compound	symmetry	system	method	remark	result	experiment
TiGeO₄	P4̄2₁m, No. 113	at the lattice parameters of HfGeO₄	r²SCAN	-	hole mass (harmonic mean over directions) 1.749 m_e	-
GeWO₅	Pmm2, No. 25	-	CHGNet 0.3.0 (machine-learned potential)	-	volume 13.2 Å³/atom	-
LiFeS₂	C2/m, No. 12	-	HSE	not the ground state	magnetic moment 0.00 μB/atom	-
In₂CS	R3̄m, No. 166	-	PET-MAD-S 1.6 (machine-learned potential)	-	formation energy 0.25 eV/atom	-
TaNi	Pm3̄m, No. 221	at the lattice parameters of TaRu	r²SCAN	-	density of states within about 0.2 eV of the Fermi level 0.931 states/eV per atom; mean Fermi velocity 3.467 10⁵ m/s; spin polarisation near the Fermi level -34.02 %; largest spin moment on one atom 0.458 μB	-
GeSi₂O₆	C222, No. 21	under biaxial strain of +2% in the (100) plane	optB88-vdW	-	electron effective mass 0.54 m_e	-
molybdenum(IV) telluride	-	isolated sheet	r²SCAN	-	ionization potential 5.06 eV	-
Si₂GeC	P4̄m2, No. 115	+0.8% axial strain in the [110] direction	GGA-PBEsol	-	density of states within about 0.2 eV of the Fermi level 0.213 states/eV per atom; mean Fermi velocity 5.117 10⁵ m/s	-
InGaAlP₃	Imm2, No. 44	-	GFN1-xTB (tight binding)	-	lowest optical phonon at the zone centre (negative if imaginary) 66.39 cm⁻¹	-
anatase (titanium(IV) oxide)	-	+2% axial strain in the [001] direction	revPBE	without LO-TO splitting	highest zone-center phonon 602 cm-1	unstrained TiO2 (anatase, I41/amd): highest zone-centre phonon 639 cm⁻¹ (powder, Raman)
xenotime-type scandium(III) phosphate	-	-0.75% axial strain in the [110] direction	GGA-PBEsol	without LO-TO splitting	highest zone-center phonon 1055 cm-1	-
ordered CuS₀.₈Se₀.₂	R3m, No. 160	-	PET-OMat-S (machine-learned potential)	without LO-TO splitting	highest zone-center phonon 316 cm-1	-
Ni₂WSb	Fm3̄m, No. 225	-	r²SCAN	-	density of states within about 0.2 eV of the Fermi level 0.687 states/eV per atom; mean Fermi velocity 3.356 10⁵ m/s; spin polarisation near the Fermi level 28.41 %; largest spin moment on one atom 1.162 μB	-
Cu2SnGeO6	R3	-	GGA-PBEsol	doubtful: it includes the strain energy of another functional's geometry	formation energy -1.18 eV/atom	-
wurtzite AlSb	P63mc	+0.75% biaxial strain in the (0001) plane	GGA-PBEsol	-	energy relative to the unstrained cell 1.170 meV/atom; mean in-plane stress, positive in tension 0.873 GPa	-
CuMnAsO₄	Pnma, No. 62	-	PBE+U	-	formation energy -1.54 eV/atom	-